DFT results

With GGA-PBEsol, we obtain for Ca$_6$PtO$_8$ (calcium platinum oxide) [Fm-3m, #225] an electron effective mass of 0.78 m_e.

Calculations on LiRhS2 [P-3m1] with HSE yield a calculated band gap of 1.91 eV.

With rev-vdW-DF2, we obtain for Hf$_2$SnS$_4$TeSe [Cm, #8] a volume of 25.2 Å³/atom.

Calculations on Sr$_2$IrH$_5$ (strontium iridium hydride) [I4mm, #107] with MACE-MPA-0 (machine-learned potential) yield an elastic constant C44 of 22.20 GPa, a Poisson's ratio (Hill average) of 0.277, a longitudinal speed of sound in a polycrystal of 3.868 km/s, a transverse speed of sound in a polycrystal of 2.149 km/s and an elastic Debye temperature of 295.1 K.

With r²SCAN, we obtain for Ga$_7$N$_3$Sb$_3$As [P1, #1] a formation energy of -0.11 eV/atom.

Calculations on SrPdSb (strontium palladium antimonide) [P-6m2, #187] (+3% strain applied along the [1-100] axis) with rev-vdW-DF2 yield a lowest optical phonon at the zone centre (negative if imaginary) of 85.70 cm⁻¹.

Calculations on Mg$_4$TaNbN$_6$ (magnesium tantalum niobium nitride) [Cm, #8] (at 2.5 GPa) with GGA-PBEsol (remark: without LO-TO splitting) yield a highest zone-center phonon of 817 cm-1.

With r²SCAN, we obtain for RbKAuAs (rubidium potassium gold arsenide) [P2$_1$/m, #11] (-0.75% isotropic strain within the (010) plane) a lowest optical phonon at the zone centre (negative if imaginary) of 42.36 cm⁻¹.

Calculations on MgCuPdZn intermetallic [F-43m, #216] with MACE-MPA-0 (machine-learned potential) yield a shear modulus (Hill average) of 24.10 GPa, a Young's modulus (Hill average) of 66.54 GPa, an elastic constant C11 of 99.18 GPa, an elastic constant C12 of 89.57 GPa, an elastic constant C44 of 59.28 GPa and a Poisson's ratio (Hill average) of 0.381.

Calculations on BaCaO₂ [P6₃/mmc, no. 194] with N12 yield a calculated band gap of 2.95 eV.

Calculations on ZrMoP (zirconium molybdenum phosphide) [P-62m, #189] with GGA-PBEsol yield a resistivity at 300 K of 52.3 μΩ cm.

Calculations on RhO$_2$F$_6$ [P-1, #2] (at 8 GPa) with MACE-MPA-0+D3(BJ) (machine-learned potential) yield a lowest optical phonon at the zone centre (negative if imaginary) of 77.38 cm⁻¹.

With r²SCAN, we obtain for lithium hexafluorotitanate [P-31m, #162] a static dielectric constant of 10.0.

Calculations on InBi$_2$AsTa$_4$O$_{16}$ [P1, #1] with DD-r2SCANH yield a calculated band gap of 4.56 eV.

Calculations on Li$_2$CdGeSe$_2$Te$_2$ [Fmm2, #42] (+2% isotropic strain within the (010) plane) with r²SCAN yield a lowest optical phonon at the zone centre (negative if imaginary) of 43.14 cm⁻¹.

With DFT-LDA, we obtain for Al$_4$AsP$_3$ [Amm2, #38] (remark: doubtful: it includes the strain energy of another functional's geometry) a formation energy of -0.57 eV/atom.

In experiments on unstrained CN (Pbca), the highest zone-centre phonon is 2340 cm⁻¹ (20 K, Raman spectroscopy). With r²SCAN, we obtain for CN [Pnnm, #58] (-1% strain applied along the [010] axis) (remark: without LO-TO splitting) a highest zone-center phonon of 1357 cm-1.

Calculations on MgV$_2$Br$_6$ (magnesium vanadium bromide) [C2/m, #12] with r²SCAN (remark: not the ground state) yield a magnetic moment of 0.67 μB/atom.

When BaFBr (P4/nmm) is measured, the band gap is 8.3 eV (excitation spectrum threshold). With vdW-DF-C09, we obtain for matlockite-type BaFBr a calculated band gap of 5.13 eV.

Calculations on gallium monochloride [C2/m, #12] ([100], [010] shear strain component = +1.2%) with rVV10 (remark: doubtful: it relaxed to a cell whose proportions differ from the given one's by over 8%) yield a lowest optical phonon at the zone centre (negative if imaginary) of 50.46 cm⁻¹.

With SCAN, we obtain for BaGa$_3$Si (barium gallium silicide) [I4mm, #107] a volume of 21.8 Å³/atom.

With MACE-MPA-0 (machine-learned potential), we obtain for CaY$_2$Zn$_2$Au intermetallic [I4mm, #107] an elastic constant C44 of 29.74 GPa, a Poisson's ratio (Hill average) of 0.263, a longitudinal speed of sound in a polycrystal of 3.660 km/s, a transverse speed of sound in a polycrystal of 2.077 km/s and an elastic Debye temperature of 239.5 K.

With r²SCAN, we obtain for NbIr$_2$ intermetallic [I4/mmm, #139] a density of states within about 0.2 eV of the Fermi level of 1.327 states/eV per atom and a mean Fermi velocity of 2.939 10⁵ m/s.

Calculations on rhombohedral perovskite potassium niobate (+1% isotropic strain within the (10-10) plane) with HSE yield a calculated smallest direct gap of 4.503 eV.